Calculated properties

Within PBEsol, InCs$_{2}$Sb (P2$_{1}$/m, monoclinic) is found to have a mean atomic volume of 47.1 Å3/atom.
In experiments on C2H5N3O3 (Cc), the volume is 8.42 Å³/atom (77 K, diffraction). Within SevenNet-l3i5+D3(BJ) (machine-learned potential), C$_{2}$H$_{5}$N$_{3}$O$_{3}$ (Cc, monoclinic) is found to have a mean atomic volume of 8.6 Å3/atom.
Within PBEsol, Ga3AlAs4 (P3m1) is found to have a mean atomic volume of 22.8 Å3/atom.
In experiments on C4H4N8O2 (P21/c), the volume is 10.03 Å³/atom (153 K, diffraction). C$_{4}$H$_{4}$N$_{8}$O$_{2}$ (P2$_{1}$/c, monoclinic) was studied in PET-OMAD-S+D3(BJ) (machine-learned potential), where its mean atomic volume equals 9.8 Å3/atom.
In experiments on C18H10Cl2O2S2 (P-1), the volume is 11.20 Å³/atom (130 K, diffraction). Within PET-OMAD-S+D3(BJ) (machine-learned potential), C$_{18}$H$_{10}$Cl$_{2}$O$_{2}$S$_{2}$ (P-1, triclinic) is found to have a mean atomic volume of 10.6 Å3/atom.
LaFe2Ga (P63/mmc) (no spin) was studied in PBEsol, where its mean atomic volume equals 18.1 Å3/atom.
KCsSeF$_{6}$ (P312, trigonal) was studied in PBEsol, where its mean atomic volume equals 22.2 Å3/atom.
ZnIrCrTi (F-43m, cubic) (-2% uniaxial strain along [001]) was studied in PET-OMat-S (machine-learned potential), where its mean atomic volume equals 14.3 Å3/atom.
Measurements on unstrained Ba3SnO (Pm-3m) find a volume of 32.34 Å³/atom (diffraction). Within WC, antiperovskite Ba3SnO (Pm-3m) (+3% biaxial strain in the (001) plane) is found to have a mean atomic volume of 32.8 Å3/atom.
Al$_{3}$GaSbPAs$_{2}$ (Imm2, orthorhombic) (Imm2 order with 50% unlike pairs) was studied in PET-MAD-S 1.6+D3(BJ) (machine-learned potential), where its mean atomic volume equals 23.5 Å3/atom.
SrSnSb2O8 (C2/m) was studied in SevenNet-l3i5 (machine-learned potential), where its mean atomic volume equals 16.4 Å3/atom.
Experimentally, Pt3La (Pm-3m) has a volume of 16.91 Å³/atom (diffraction). Pt$_{3}$La (Pm-3m, cubic) was studied in OFR2, where its mean atomic volume equals 18.3 Å3/atom.
Within r²SCAN, Sc$_{6}$BC (P2/m, monoclinic) is found to have a mean atomic volume of 20.7 Å3/atom.
Within rev-vdW-DF2, ordered GeS$_{1.5}$Te$_{0.5}$ (P3m1, trigonal) is found to have a mean atomic volume of 21.8 Å3/atom.
Pd$_{3}$Co$_{5}$ (R3m, rhombohedral) (no spin) was studied in r²SCAN, where its mean atomic volume equals 12.0 Å3/atom.
Experiment gives unstrained Sr2TiO4 (I4/mmm) a volume of 13.58 Å³/atom (diffraction). K2NiF4-type strontium orthotitanate (+4.5% uniaxial strain along [110]) was studied in PET-OMat-S (machine-learned potential), where its mean atomic volume equals 14.3 Å3/atom.
Within PET-OMat-S (machine-learned potential), Ir$_{2}$Ta (Cmmm, orthorhombic) is found to have a mean atomic volume of 15.5 Å3/atom.
Within PET-MAD-S 1.6 (machine-learned potential), Al$_{3}$Pt$_{2}$ (P-3m1, trigonal) is found to have a mean atomic volume of 16.0 Å3/atom.
La$_{4}$Ac$_{2}$O$_{8}$IBr (I4/mmm, tetragonal) was studied in MACE-MPA-0+D3(BJ) (machine-learned potential), where its mean atomic volume equals 20.4 Å3/atom.
Experiment gives Te (P3121) a volume of 33.94 Å³/atom (diffraction). Within PET-OMAD-S (machine-learned potential), Te (tellurium) (Pm-3m, cubic) is found to have a mean atomic volume of 31.1 Å3/atom.
Within EAM (force field), Co2Ag2Cu3 (I4mm) is found to have a mean atomic volume of 13.5 Å3/atom.
CSi$_{5}$ (R32, rhombohedral) (-1% biaxial strain in the (0001) plane) was studied in N12, where its mean atomic volume equals 15.0 Å3/atom.
Ni$_{6}$Ru$_{2}$Si$_{3}$Ge (Pm, monoclinic) (+0.5% biaxial strain in the (100) plane) was studied in PET-MAD-S 1.6 (machine-learned potential), where its mean atomic volume equals 11.7 Å3/atom.
Within PBEsol, Co2Se3 (R-3) is found to have a mean atomic volume of 16.1 Å3/atom.